At the r²SCAN level, full-Heusler Fe2VSn shows an E_form of 0.0 eV per atom.
At the vdW-DF-cx level, orthorhombic FeSO4 in Pnma, orthorhombic (remark: in its own antiferromagnetic order) shows a net magnetic moment μ of 0.0 μB per atom.
According to LAK, MnPS3 in C2/m has a cell volume per atom of 22 Å³ per atom.
According to r²SCAN, Heusler Ni2TiGa has an E_form of -0.6 eV per atom. When it is measured, the formation enthalpy is -170 kJ/mol (298 K, direct reaction calorimetry).
According to r2SCANh, α-spodumene (LiAlSi2O6) has a length of lattice vector a of 9.472 angstrom, a lattice parameter b of 8.365 angstrom, a c lattice constant of 5.208 angstrom and an angle β between lattice vectors a and c of 110.41 degrees. Measurements on LiAlSi2O6 (C2/c) find a = 9.474, b = 8.39, c = 5.219 Å (powder, 295 K, X-ray diffraction, on the paper's own axes).
At the rVV10 level, zincite (ZnO) shows an isotropic shear modulus of 40.3 GPa, an effective isotropic Young modulus Y of 110 GPa, an isotropic Poisson's ratio of 0.361, an elastic tensor component C11 of 188 GPa, an elastic tensor component C12 of 110 GPa and an elastic tensor component C13 of 94.7 GPa. Experimentally, it has a shear modulus of 44.2 GPa (zincite, polycrystal, 298 K, 99% dense, ultrasonic interferometry), a Young's modulus of 123.5 GPa (ceramic, pore-free), a Poisson's ratio of 0.358 (hexagonal, 293 K, polycrystal average from single-crystal data), a C11 of 210 GPa (single crystal), a C12 of 121.1 GPa (zincite, single crystal, 298 K) and a C13 of 105.1 GPa (single crystal, 300 K).
According to r2SCAN+rVV10, beta-CdP2 has a cohesive energy per atom of 2.98 eV per atom.
According to PBE+D3, orthorhombic Bi2ZnB2O7 in Pba2, orthorhombic has an elastic tensor component C33 of 172 GPa, an elastic tensor component C44 of 55.5 GPa and an elastic tensor component C66 of 45.4 GPa.
At the r2SCAN+D4 level, beta-Bi2Mo2O9 shows a highest zone-center phonon frequency with LO-TO splitting of 927 1/cm.
At the HSEsol level, monoclinic NbF5 in C2/m, monoclinic (remark: it relaxed far from the starting structure) shows a cell volume per atom of 17 Å³ per atom. When it is measured, the volume is 14.72 Å³/atom (diffraction).
At the r2SCAN, corrected for spin-orbit coupling level, langasite-type Ca3Ga3TaSi2O14 shows a theoretical band gap Eg of 4.7 eV.
At the r2SCAN+D3 level, Rb4Ge(P2Se6)2 in Pca21 shows a cell volume per atom of 30 Å³ per atom. As measured, it has a volume of 30.18 Å³/atom (293 K, diffraction).
At the QSGW level, rock-salt NaCl in Fm-3m (on the r2SCAN structure) shows a theoretical lowest direct bandgap of 9.78 eV. Measurements on it find a band gap of 8.8 eV (single crystal, approximate, from Wannier-Mott exciton series limit).
According to PET-OMat, harmonic, on a structure that the potential relaxed and DFT didn't, CsCl-type TlBr in Pm-3m, cubic (remark: too near zero to be told from an imaginary frequency; without LO-TO splitting) has a highest Γ-point phonon frequency of 15 1/cm. Experimentally, it has a zone-centre TO phonon of 43 cm⁻¹ (table mostly at 300 K).
At the BLYP level, α-GeTe in R3m, rhombohedral shows a cell volume per atom of 34 Å³ per atom. In experiments on GeTe (Fm-3m), the volume is 27.16 Å³/atom (diffraction).
According to DFT-LDA, orthorhombic AgVO2(IO3)2 in Pccn, orthorhombic has a cell volume per atom of 13 Å³ per atom.